Simulation summary

crystal; space group; system; measured; functional; remark; result
zinc blende SiC; -; -; -; PBEsol (partly with r²SCAN force constants) + 3- and 4-phonon and isotope scattering; not checked against measurements; "mean phonon scattering rate at 300 K (2 THz) 2.3 ns⁻¹; mean phonon scattering rate at 300 K (3 THz) 8.9 ns⁻¹; mean phonon scattering rate at 300 K (4 THz) 7.0 ns⁻¹; mean phonon scattering rate at 300 K (6 THz) 26 ns⁻¹; mean phonon scattering rate at 300 K (8 THz) 32 ns⁻¹; mean phonon scattering rate at 300 K (12 THz) 100 ns⁻¹"
product complex of the gas-phase reaction Hf(CH3O)(MeCp)2(CH3) + Si(OH)(NH2)3 → Hf(OSi(NH2)3)(MeCp)2(CH3) + CH3OH; -; "singlet; second reactant: a molecular model of a silanol on nitride; surface modeled: silicon nitride"; -; PBE0-D3(BJ)//ωB97X-D3(BJ); not checked against measurements; enthalpy at 298 K relative to the separated reactants -60.8 kJ/mol
Zn0.67Mg0.33O, layered hexagonal, buckling suppressed by constraint, Be dopant on 8.33% of cation sites; -; no applied stress, one SQS realization with cell contents Zn28Mg16Be4O48; -; r²SCAN+rVV10; -; "effective coordination number of O 4.0; mean bond length of O 1.958 Å"
corundum (Al2O3); -; Co-on-Al substitution, orientation-averaged, defect charge -1, spin moment 3 μB, concentration 1·10²⁰ cm⁻³, neglecting scattering by free electrons and holes; -; HSE06 (partly with r²SCAN force constants) + T-matrix and Boltzmann transport; "the same calculation in r2SCAN missed its lab check on dopants that give free carriers; the defect's scattering is probably a little low; leaves out scattering by the defect's spin or reorientation"; lattice thermal conductivity at 300 K (with only the defect's force-constant change) 35.0 W/(m K)
the reaction SiI* + H* → HI* + Si* on Si-terminated Mo5Si3(110); -; -; -; r²SCAN+rVV10//rev-vdW-DF2; not checked against measurements; reaction energy (each species adsorbed separately) 1.69 eV
aqueous conversion of [Ca(C2H4O7P2)(H2O)4]²⁻ (distorted pentagonal bipyramidal, singlet, ligand bound by 3 phosphoryl O, protonated at alcohol O) to [Ca(C2H4O7P2)(H2O)5]²⁻ (pentagonal bipyramidal, singlet, ligand bound by 2 phosphoryl O, protonated at alcohol O); -; "balanced by liquid water; ligand, in any protonation state: 1-hydroxyethane-1,1-diphosphonate"; -; ωB97M-V/SMD//B3LYP-D4 with no outer waters; not checked against measurements; standard Gibbs energy change at 25 °C 6.1 kJ/mol
B2 IrAl; -; -; a = 2.983 Å (powder); DFT-PBEsol; -; lattice constant a 2.989 Å
the gas-phase reaction GeH3(vinyl) → GeH2 + C2H4; -; -; -; ωB97M-V//PBE0-D3(BJ); not checked against measurements; "activation enthalpy at 298 K (one step) 239.0 kJ/mol; Gibbs energy of activation at 298 K and 1 bar (one step) 238 kJ/mol; Gibbs energy of activation at 500 K and 1 bar (one step) 236 kJ/mol; Gibbs energy of activation at 700 K and 1 bar (one step) 236 kJ/mol"
gas-phase dissociative ionization e⁻ + AlH(SMe) → Al(SMe) + H⁺ + 2 e⁻; -; -; -; PBE0-D3(BJ)//ωB97X-D3(BJ); not checked against measurements; thermochemical threshold energy at 0 K 15.47 eV
a single W adatom on one layer of pseudomorphic Re on Ru(0001); -; -; -; transition-state theory on PBEsol with r²SCAN+rVV10's prefactor; "not checked against measurements; the added element's arrangement is assumed"; "rate per path of hopping in the easiest direction (25 °C) 2300 s⁻¹; rate per path of hopping in the easiest direction (100 °C) 150000 s⁻¹; rate per path of hopping in the easiest direction (250 °C) 1.7e+07 s⁻¹; rate per path of hopping in the easiest direction (400 °C) 2.4e+08 s⁻¹"
dissociation of adsorbed SiH3Cl into adsorbed SiH3 and Cl on Mo/Si-terminated tetragonal MoSi2(110); -; -; -; rev-vdW-DF2; "this method missed its lab check; it probably has a faster way to split"; "activation barrier from the adsorbed reactant 0.12 eV; energy of the transition state relative to the gas-phase reactant -1.49 eV"
Si3N4 with an overlayer of SiO2; -; "N atom (bonded to 3 Si at 1.67 to 1.84 Å; 1.8 Å from the defect's centre; 1.8 Å into the amorphous Si3N4 from the interface) at a Si dangling bond (backed by two N and one O) (charge 0; spin moment 1 μB; 0.7 Å into the amorphous Si3N4 from the interface) in a stack"; -; PBEsol ΔSCF on HSE06 geometries; "atoms' shifts narrowly missed their lab check; one small model of the interface; the mean of any spin-split line"; core-level N 1s binding-energy shift (relative to the mean line inside the amorphous Si3N4 without the defect) 0.13 eV
HfO2:Zr (Pca2₁, Zr on 25% of cation sites); -; no applied stress, one quasirandom Hf24Zr8O64 supercell, single-domain homogeneous reversal by way of the T phase (P4_2/nmc); -; r²SCAN+rVV10; "this method missed its lab check; real films switch at far lower fields"; "intrinsic coercive field from the path's steepest slope (forward) 17.3 MV/cm; intrinsic coercive field from the path's steepest slope (backward) 17.2 MV/cm"
bare RuAl(110); -; removal of one surface atom as Ru(g), 1.00 nm² cell; -; rev-vdW-DF2//r²SCAN+rVV10; "not checked against measurements; an upper bound; r2SCAN+rVV10's magnetism here may be an artefact"; removal energy (at the easiest site found, with any ligands taken from the surface) 7.73 eV
alpha-quartz SiO2; P3221; Fe migration by the interstitial mechanism, path: the lowest for long-range travel along one line, charge +1; -; DFT-PBEsol; "the supercell may bias an open shell's anisotropy; not checked against measurements"; "lowest principal value of the saddle's elastic dipole less the ground state's orientation average (positive if it expands the crystal) -2.8 eV; middle principal value of the saddle's elastic dipole less the ground state's orientation average (positive if it expands the crystal) -0.9 eV; highest principal value of the saddle's elastic dipole less the ground state's orientation average (positive if it expands the crystal) 1.1 eV"
O vacancy with 2 neighboring O replaced by 2 N, near the a-HfO2/a-InGaZn4O7 interface; -; in the amorphous InGaZn4O7, 0.6 Å away from interface 1; -; TASK; "one site in one model; a metastable level in HSE06; the glass itself may hold the carrier; the defect moves or rebonds away from this site; includes a wider rearrangement of the stack; the same calculation in HSE06 missed its lab check"; transition level above valence band of amorphous InGaZn4O7 (+2/+1) 1.84 eV